Simulation summary

CuHg2BSe4 [I-4] / HSEsol / volume: 21.7 Å³/atom
Sc<sub>3</sub>Cu<sub>4</sub>Ge<sub>4</sub> [Immm, #71] / r2SCAN+rVV10 / bulk modulus: 122 GPa
Ge<sub>2</sub>TeS [P2<sub>1</sub>/m, #11] / DFT (r2SCAN) / bulk modulus: 22 GPa
Ca<sub>3</sub>PdP<sub>2</sub> [Pnma, #62], (101)-oriented surface / DFT (r2SCAN) / work function: 2.58 eV
delta-AuSn [P6<sub>3</sub>/mmc, #194] / DFT (r2SCAN) / volume: 23.0 Å³/atom [experiment: volume = 22.35 Å³/atom (diffraction)]
Nb<sub>5</sub>V<sub>2</sub> [I4/mmm, #139] / DFT (PBEsol) / shear modulus: 23 GPa / Young's modulus: 66 GPa
NaLuO2 [R-3m] / hybrid DFT (HSE06) / calculated least direct gap: 5.69 eV
Ba<sub>2</sub>Ga<sub>6</sub>O<sub>11</sub> [Pnnm, #58] / DFT (r2SCAN) / depth of the self-trapped hole's level: 2.19 eV / hole self-trapping energy: 0.99 eV
Gd3InSi [Cmmm] / DFT (r2SCAN) / bulk modulus: 63 GPa
Al<sub>5</sub>As<sub>3</sub>Se<sub>3</sub> [Pmm2, #25] / DFT (r2SCAN) / volume: 24.1 Å³/atom
HgZn<sub>26</sub>O<sub>27</sub> [F-43m, #216] / hybrid DFT (HSE06) / volume: 12.1 Å³/atom
Ta<sub>4</sub>Ni<sub>9</sub>Cu<sub>3</sub> [Pmm2, #25] / DFT (PBEsol) / shear modulus: 83 GPa / Young's modulus: 223 GPa
Cr<sub>3</sub>GeC [Cmcm, #63], (130)-oriented surface / BEEF-vdW, on RPBE's structures / adsorption energy of H by BEEF-vdW: -0.56 eV
wolframite-type ScTaO4 [P2/c], (010) surface / HSE06, as a correction to r2SCAN / electron affinity by HSE06: 2.29 eV / ionisation energy by HSE06: 8.11 eV
MgIn<sub>2</sub> [I4/mmm, #139], (103)-oriented surface / RPBE (remark: relaxed again to a volume 9% larger than its try's) / adsorption energy of H by RPBE: 0.21 eV
Cr47SnC48 [P-62m] / DFT (r2SCAN) / calculated band gap: 0.00 eV